α-quartz SiO2 (P3221), -2.4% uniaxial strain along [0001]
functional: BKS (force field)
volume: 12.5 Å3/atom
measured: unstrained SiO2 (P3221): volume = 12.56 Å³/atom (diffraction)

ordered BiSbSe0.5Te2.5, two-dimensional (2D) nanosheet
functional: HSE06
remark: doubtful
ionization energy: 5.35 eV